Simulation summary

crystal & space group & case & experimental value & functional & computed band gap [eV] \\
\hline
bismuth chloride & C2/m & lattice parameters set to BiBr₃ values & - & HSE06@PBE & 4.04 \\
MnCoNi₆ & C2/m & +1% (001) biaxial strain, out-of-plane dimension fixed & - & DFT (PBEsol) & 0.00 \\
half-Heusler ScPdSb & F-43m & - & band gap 0.23 eV & GW (G0W0 from PBE) & 0.52 \\
Cd3SeTe2 & P3m1 & -1.2% uniaxial strain along [0001] & - & HSE06@PBE & 1.11 \\
Fe2Ni3 & R-3m & +1.5% biaxial strain in the (0001) plane, other dimensions held & - & DFT (PBE) & 0.00 \\
Sc2InGaO6 & P-3m1 & - & - & hybrid DFT (HSE06) & 3.76 \\
P₂WO₆ & Cmce & - & - & DFT (PBEsol) & 0.00 \\
marshite (copper(I) iodide) & - & under 2 GPa pressure & CuI (F-43m) at ambient pressure: band gap 2.95 eV & DFT (PBE) & 1.25 \\
SnSi₂O₆ & C222 & - & - & DFT (PBEsol) & 3.28 \\
CdZnS₂ & P3m1 & - & - & DFT (PBEsol) & 1.12 \\
Sn₂SSe & Pmn2₁ & under biaxial strain of +2% in the (010) plane & - & rev-vdW-DF2 & 0.85 \\
rhombohedral LaAlO3 & R-3c & - & band gap 5.6 eV (perovskite) & HSE06@PBE & 6.00 \\
baddeleyite-type NbNO & P21/c & +3% biaxial strain in the (001) plane, other dimensions held & NbNO (P21/c): band gap 2.1 eV (film) & HSE06@PBE & 3.04 \\
MnFePd3Ni3 & P-4m2 & - & - & r2SCAN+rVV10 & 0.00 \\
LiLaTi₂O₆ & I4̄2m & under 4.5 GPa pressure & - & hybrid DFT (HSE06) & 3.61 \\
Y₃ReB₇ & Cmcm & - & - & DFT (PBEsol) & 0.00 \\